compound & space group & case & theory & remark & result & expt. \\
\hline
B1 rubidium fluoride & - & (110)-plane biaxial strain: -3%, cell clamped out of plane & PET-MAD-S 1.6 (machine-learned potential) & without LO-TO splitting & top optical phonon 204 cm-1 & unstrained RbF (Fm-3m): highest zone-centre phonon = 156 cm⁻¹ (far-infrared reflection) \\
LiCdF$_3$ (lithium cadmium fluoride) & Pm$\bar{3}$m, no. 221 & - & LDA (VWN) & - & mean electron mass 0.48 m_e & - \\
Ga2 Ge2 O5 & P$\bar{3}$m1, no. 164 & - & rev-vdW-DF2 & - & lattice constant a 3.104 Å; lattice constant c 12.82 Å; density 5.660 g/cm³; mean distance to the nearest neighbour 2.133 Å & - \\
Al3 As2 Ga1 P2 & Pm, no. 6 & - & DFT (LDA) & - & calculated band gap 1.20 eV & - \\
Al4 As6 Ga3 P1 & Cm, no. 8 & ε$_{biax}$ = +1% in the (100) plane & PET-MAD-S 1.6 (machine-learned potential) & - & energy relative to the unstrained cell 2.078 meV/atom; mean in-plane stress, positive in tension 1.468 GPa & - \\
Ba1 Bi1 Hf1 Na1 O6 & P4$_2$/mmc, no. 131 & - & SevenNet-0 (machine-learned potential) & - & highest zone-centre vibration of the computed cell 747.8 cm⁻¹; energy relative to the F-43m order 1.144 meV/atom & - \\
TiCuSn & P63mc & - & DFT (PBEsol) & - & volume 16.4 Å³/atom & - \\
ScVSi$_2$ (scandium vanadium silicide) & Pmc2$_1$, no. 26 & uniaxially strained by +3% along [001] & DFT (PBE) & - & density of states within about 0.2 eV of the Fermi level 0.427 states/eV per atom; energy relative to the unstrained cell 5.337 meV/atom; uniaxial stress, positive in tension 3.765 GPa & - \\
iron selenide & Cmme, no. 67 & ε$_{biax}$ = +1.2% in the (001) plane & DFT (LDA) & - & volume 17.9 Å³/atom & unstrained FeSe (P4/nmm): volume = 19.65 Å³/atom (293 K, diffraction) \\
Li2HgSiTe4 & I-42m & - & DFT (PBEsol) & doubtful & hole mass (harmonic mean over directions) 0.298 m_e & - \\
PbSc$_2$Te$_4$ (lead scandium telluride) & R$\bar{3}$m, no. 166 & - & DFT (LDA) & - & bulk modulus 36 GPa & - \\
Sr2ZrSnO6 & C2/m & - & DFT (PBEsol) & - & volume 13.8 Å³/atom & - \\